Calculated properties

AgHg2InS4 (space group I-42m)
functional: HSE
theoretical band-gap energy: 0.9 eV

ZnNiO5As (space group Pnma)
functional: HSE
theoretical band-gap energy: 1.9 eV

Rb3CrO8 (space group I-42m)
functional: HSE
theoretical band-gap energy: 4.0 eV

Ga2LiCsH8 (space group R-3)
functional: HSE
theoretical band-gap energy: 6.1 eV

Ni5Te (space group C2/m)
functional: r²SCAN
theoretical band-gap energy: 0.0 eV

Ca3ZnMnO6 (space group R-3c)
functional: GW (G₀W₀@r²SCAN)
theoretical band-gap energy: 4.6 eV

PtBa3P (space group P2_1/c)
functional: HSE
theoretical band-gap energy: 0.0 eV

CoYSb2 (space group P4/nmm)
functional: HSE
theoretical band-gap energy: 0.0 eV

Ir3La6Te (space group P2_1/m)
functional: r²SCAN
theoretical band-gap energy: 0.0 eV

NiP3O9 (space group Pbcm)
functional: HSE
theoretical band-gap energy: 2.5 eV

cubic HfSrO3
functional: GW (G₀W₀@r²SCAN)
theoretical band-gap energy: 6.1 eV
experimental value: band gap 6.1 eV (cubic perovskite)

Mn6La2BaSi6 (space group I4/mmm)
functional: r²SCAN
theoretical band-gap energy: 0.0 eV

TiSr2O3F2 (space group P4/nmm)
functional: HSE
theoretical band-gap energy: 4.0 eV
experimental value: band gap 3.36 eV (powder, 295 K, diffuse reflectance)

C10H18N2O6Zn2 (space group P2_1/c)
functional: HSE
theoretical band-gap energy: 6.4 eV

NiSeO3 (space group C2/m)
functional: HSE
theoretical band-gap energy: 4.1 eV

UO2Cl (space group Cmcm)
functional: HSE
theoretical band-gap energy: 3.3 eV